| compound | symmetry | theory | remark | result | expt. |
|---|---|---|---|---|---|
| Ag2 Cd1 S4 Si1 | I-42m, no. 121 | HSEsol | - | calculated smallest direct band-gap energy E_g,dir 2.20 eV; mass per unit volume 4.65 g/cm³; energy relative to the most stable decomposition products 14 meV atom⁻¹ | Ag2 Cd1 S4 Si1 (Pmn21): band gap 2.56 eV (powder, diffuse reflectance) |
| Al5 Sb3 Te3 | Pmm2, no. 25 | hybrid DFT (HSE06) | - | calculated smallest direct band-gap energy E_g,dir 1.57 eV | - |
| Li1 N2 Nb1 | R-3m, no. 166 | hybrid DFT (HSE06) | - | calculated smallest direct band-gap energy E_g,dir 2.28 eV; bandgap calculated with spin–orbit coupling (SOC) 1.80 eV | - |
| Cd4 Se6 Si1 | Cc, no. 9 | hybrid DFT (HSE06) | - | calculated smallest direct band-gap energy E_g,dir 1.78 eV; bandgap calculated with spin–orbit coupling (SOC) 1.73 eV; mass per unit volume 5.33 g/cm³; energy relative to the most stable decomposition products 12 meV atom⁻¹ | band gap 1.95 eV (monoclinic), density 5.571 g/cm³ (α, monoclinic, X-ray density, X-ray diffraction) |
| As5 Ba2 Cs1 | Cmc2_1, no. 36 | hybrid DFT (HSE06) | - | calculated smallest direct band-gap energy E_g,dir 1.04 eV; bandgap calculated with spin–orbit coupling (SOC) 1.03 eV | - |
| brownmillerite Sr2In2O5 | - | r2SCANh | - | calculated smallest direct band-gap energy E_g,dir 2.21 eV; mass per unit volume 5.78 g/cm³; energy relative to the most stable decomposition products 45 meV atom⁻¹ | - |
| orthorhombic NdMnO3 | - | hybrid DFT (HSE06) | 4f levels left out | calculated smallest direct band-gap energy E_g,dir 3.12 eV | - |
| spinel ZnGa2O4 | - | hybrid DFT (HSE06) | - | calculated smallest direct band-gap energy E_g,dir 4.60 eV; bandgap calculated with spin–orbit coupling (SOC) 4.38 eV; mass per unit volume 6.17 g/cm³; energy relative to the most stable decomposition products -51 meV atom⁻¹ | density 6.17 g/cm³ (spinel, single crystal) |
| As1 Br1 Ca2 | R-3m, no. 166 | hybrid DFT (HSE06) | - | calculated smallest direct band-gap energy E_g,dir 2.26 eV; bandgap calculated with spin–orbit coupling (SOC) 2.11 eV | - |
| Bi4 Ge1 Te7 | P-3m1, no. 164 | hybrid DFT (HSE06) | - | calculated smallest direct band-gap energy E_g,dir 0.95 eV | band gap 0.17 eV (layered, alternating Bi2Te3 quintuple and GeBi2Te4 septuple layers, PbBi4Te7 type, single crystal, 23 K, ARPES) |
| Bi4 S1 Te5 | Cm, no. 8 | hybrid DFT (HSE06) | - | calculated smallest direct band-gap energy E_g,dir 0.91 eV; bandgap calculated with spin–orbit coupling (SOC) 0.00 eV | - |
| Hf1 S1 Se2 | P2_1/m, no. 11 | HSEsol | - | calculated smallest direct band-gap energy E_g,dir 1.33 eV; mass per unit volume 6.90 g/cm³; energy relative to the most stable decomposition products -18 meV atom⁻¹ | - |
| BiSb3Te6 | R3m | hybrid DFT (HSE06) | - | calculated smallest direct band-gap energy E_g,dir 0.54 eV | BiSb3Te6 (alloy, R-3m): band gap 0.17 eV (FTIR absorption edge) |
| Sb2Si3O9 | P63/m | r2SCAN+D4 | - | calculated smallest direct band-gap energy E_g,dir 4.97 eV | - |
| Cd5TeSe4 | P3m1 | hybrid DFT (HSE06) | - | calculated smallest direct band-gap energy E_g,dir 0.86 eV; bandgap calculated with spin–orbit coupling (SOC) 0.57 eV | CdSe0.8Te0.2 (alloy, P63mc): band gap 1.56 eV (film, optical absorption) |
| Bi1 Ga1 O6 Te1 | P312, no. 149 | hybrid DFT (HSE06) | - | calculated smallest direct band-gap energy E_g,dir 3.74 eV | band gap 3.49 eV (298 K, UV-vis diffuse reflectance) |
| Rb1 Se3 Tl1 | P2_1/c, no. 14 | hybrid DFT (HSE06) | - | calculated smallest direct band-gap energy E_g,dir 1.69 eV; bandgap calculated with spin–orbit coupling (SOC) 1.65 eV | - |
| Na2 Se4 Si1 Zn1 | I-4, no. 82 | hybrid DFT (HSE06) | - | calculated smallest direct band-gap energy E_g,dir 3.27 eV | - |
| Mg1 Nb2 O6 | P-42_1m, no. 113 | hybrid DFT (HSE06) | - | calculated smallest direct band-gap energy E_g,dir 4.18 eV; mass per unit volume 4.93 g/cm³; energy relative to the most stable decomposition products 38 meV atom⁻¹ | Mg1 Nb2 O6 (Pbcn): optical gap 4.2 eV (single crystal, 15 K, optical absorption edge); Mg1 Nb2 O6 (magnocolumbite, Pbcn): density 4.99 g/cm³ |
| BaZn2O3 | Immm | r2SCANh | - | calculated smallest direct band-gap energy E_g,dir 3.53 eV; bandgap calculated with spin–orbit coupling (SOC) 2.98 eV; mass per unit volume 6.63 g/cm³; energy relative to the most stable decomposition products 23 meV atom⁻¹ | - |
| Li1 Na1 Te2 Zn1 | P3m1, no. 156 | hybrid DFT (HSE06) | - | calculated smallest direct band-gap energy E_g,dir 1.82 eV | - |
| In2 O6 Sn1 Zn1 | R3, no. 146 | hybrid DFT (HSE06) | - | calculated smallest direct band-gap energy E_g,dir 3.05 eV; bandgap calculated with spin–orbit coupling (SOC) 3.02 eV | - |
| Bi1 Er1 Te3 | R3m, no. 160 | hybrid DFT (HSE06) | 4f levels left out | calculated smallest direct band-gap energy E_g,dir 1.43 eV | - |
| Al2 Ga1 Sb3 | Cc, no. 9 | hybrid DFT (HSE06) | - | calculated smallest direct band-gap energy E_g,dir 1.56 eV | - |
| Ca1 Hg1 O2 | R-3m, no. 166 | hybrid DFT (HSE06) | - | calculated smallest direct band-gap energy E_g,dir 4.25 eV | - |
| Mn2 Ni1 O4 | Imma, no. 74 | DFT (r2SCAN) | - | calculated smallest direct band-gap energy E_g,dir 0.66 eV | - |
| cubic Mg2Ge | - | r2SCAN+rVV10 | - | calculated smallest direct band-gap energy E_g,dir 1.69 eV | smallest direct gap 1.6 eV (fluorite, Γ15 to Γ1 transition, from optical spectra) |
| Cd1 O1 | Fm-3m, no. 225 | hybrid DFT (HSE06) | - | calculated smallest direct band-gap energy E_g,dir 2.27 eV; mass per unit volume 8.18 g/cm³; energy relative to the most stable decomposition products -302 meV atom⁻¹ | smallest direct gap 2.3 eV (rocksalt, optical band gap), density 8150 kg/m³, or 8.15 g/cm³ (cubic, 298 K) |
| O2 Sr1 | I4/mmm, no. 139 | HSEsol | - | calculated smallest direct band-gap energy E_g,dir 4.34 eV; mass per unit volume 4.94 g/cm³; energy relative to the most stable decomposition products 16 meV atom⁻¹ | density 4.71 g/cm³ (tetragonal, X-ray density) |
| Hf3 O8 Sr2 | C2/m, no. 12 | hybrid DFT (HSE06) | - | calculated smallest direct band-gap energy E_g,dir 6.15 eV | - |
| Te2O5 | P21 | hybrid DFT (HSE06) | - | calculated smallest direct band-gap energy E_g,dir 3.54 eV; bandgap calculated with spin–orbit coupling (SOC) 3.28 eV | - |
| As2 Ca1 Zn2 | P-3m1, no. 164 | hybrid DFT (HSE06) | - | calculated smallest direct band-gap energy E_g,dir 1.29 eV | - |